Computed values

[HSE06] HfOF2 in P3121: computed bandgap = 7.03 eV
[PBE] molybdenum dihydride in P63mc: V/N = 7.0 Å3/atom
[r2SCAN] Ca3Ga2N4 in Pnnm: ΔEf = -0.93 eV/atom
[Boltzmann equation in r²SCAN+rVV10] La3AgSiSe7 in P63, temperature: 300: isotropic average of the lattice thermal conductivity tensor at 300 K (Boltzmann transport, r2SCAN meta-GGA) = 1.69 W m⁻¹ K⁻¹, lattice thermal conductivity along the least conductive direction at 300 K (BTE, r2SCAN) = 1.33 W m⁻¹ K⁻¹, κL anisotropy (max/min) at 300 K from the r²SCAN phonon BTE = 1.82, mean relative phonon linewidth at 300 K (dispersion-corrected r2SCAN) = 1.4 %, wave-like tunneling fraction of the lattice thermal conductivity at 300 K from r2SCAN with van der Waals corrections = 11 %
[r2SCAN] KIr2Si2 in I4/mmm: magnetic moment per atom = 0.00 μB per atom
[HSE06] CsAgO in Cmcm: computed bandgap = 2.40 eV
[r2SCAN] Sr2Mg3In in P63/mmc: V/N = 29.8 Å3/atom
[PBEsol] Li2PdCu in Fm-3m: ΔEf = -0.18 eV/atom
[r2SCAN] Zr6PdSb2 in P-62m: line resistivity at 8 nm linewidth and 300 K (square cross-section, r2SCAN) = 26.2 uOhm cm
[r2SCAN] Ba5O4(O2) in Cm: computed bandgap = 2.49 eV
[r2SCAN] Li2B2Se5 in C2/c: V/N = 18.6 Å3/atom [observed: volume = 18.25 Å³/atom (diffraction)]
[LDA] LaFe2Ge2 in I4/mmm, element: La: main component Vzz of the lanthanum EFG tensor = -17.29 10²¹ V/m², lanthanum quadrupole asymmetry parameter = 0.00, CQ(¹³⁹La) = 86.14 MHz, highest ¹³⁹La NQR frequency = 18.46 MHz